Calculated properties

When CsInCl4 [P4_2/nmc, #137] (under biaxial strain of -2.25% in the (001) plane) is calculated with DFT-PBEsol, the electron effective mass is 0.57 m_e.

We ran PET-OMat-S (machine-learned potential) on murdochite-type Ni6MnO8 (remark: not the ground state) and found that its volume is 10.0 Å³/atom. Experiment gives it a volume of 9.60 Å³/atom (diffraction).

We ran rigid-ion Morse (force field) on MgZnO2 [Ima2, #46] and found that its energy relative to the Cmmm order is 0.644 meV/atom.

We ran PBE+U on Sr2CaMn4O8 [Cmmm, #65] and found that its formation energy is -2.44 eV/atom.

We ran MACE-MPA-0 (machine-learned potential) on Bi2CoFeO6 [R3, #146] and found that its volume is 13.0 Å³/atom.

When Pd2GeSi [Pmc2_1, #26] (uniaxially strained by +1% along [001]) is calculated with DFT-PBEsol (remark: doubtful), the density of states within about 0.2 eV of the Fermi level is 0.249 states/eV per atom.

When hcp Mg [P6_3/mmc, #194] (under biaxial strain of -1% in the (0001) plane) is calculated with PW91, the density of states within about 0.2 eV of the Fermi level is 0.415 states/eV per atom, the mean Fermi velocity is 9.926 10⁵ m/s, the energy relative to the unstrained cell is 1.329 meV/atom and the mean in-plane stress, positive in tension is -0.890 GPa.

When Pt2Se3Te [P3m1, #156] (under biaxial strain of -2.4% in the (0001) plane) is calculated with DFT (r2SCAN), the density of states within about 0.2 eV of the Fermi level is 0.517 states/eV per atom.